Q: What does DFT (PBEsol) give for the (110) facet of tetragonal Cr1 Mn2 Si1 (#123) (7.9 Å slab) (remark: doubtful)?
A: The calculated E_g is 0.00 eV.

Task: estimate the rVV10 result for monoclinic Hf1 S2 Se2 Zr1 (#11).
Answer: calculated E_g 0.57 eV

Task: estimate the DFT (r2SCAN) result for the (010) surface of PdZn5 (Amm2) (7.0 Å film).
Answer: calculated E_g 0.00 eV

Task: estimate the HSE06+D3 result for a sheet of monoclinic S1 Se1 Sn1 (#12) (thickness 1 layer).
Answer: calculated E_g 1.67 eV
Experimentally, S1 Se1 Sn1 (alloy, P-3m1) has a band gap of 1.59 eV (nanostructure, diffuse reflectance).

Task: estimate the hybrid DFT (HSE06) result for the (010) facet of monoclinic Cd3 S3 Se1 Zn1 (#8) (8.1 Å slab).
Answer: calculated E_g 2.87 eV

Task: estimate the hybrid DFT (HSE06) result for tetragonal Ir1 Pt1 Rh2 (#123).
Answer: calculated E_g 0.00 eV

Q: What does SG4 give for the (10-10) facet of trigonal Pt3 Se1 Te5 (#157) (6.0 Å slab)?
A: The calculated E_g is 0.00 eV.

Task: estimate the DFT-LDA result for a (101) film of WGe2 (tungsten digermanide) (~12 Å thick).
Answer: calculated E_g 0.00 eV

Task: estimate the TASK result for the (100) surface of K2AgAuS2 (C2/m) (12.1 Å film).
Answer: calculated E_g 3.48 eV

Task: estimate the GAM result for rhombohedral CdSnO3 (cadmium metastannate) (#161).
Answer: calculated E_g 1.18 eV
In the lab, CdSnO3 (perovskite) shows a band gap of 3.0 eV.

Q: What does r2SCAN+SOC give for the (110) facet of tetragonal Ag1 Mg1 Y2 (#123) (5.2 Å slab)?
A: The calculated E_g is 0.00 eV.

Q: What does HSE06+D3 give for orthorhombic Cl1 I2 Zr1 (#38)?
A: The calculated E_g is 1.06 eV.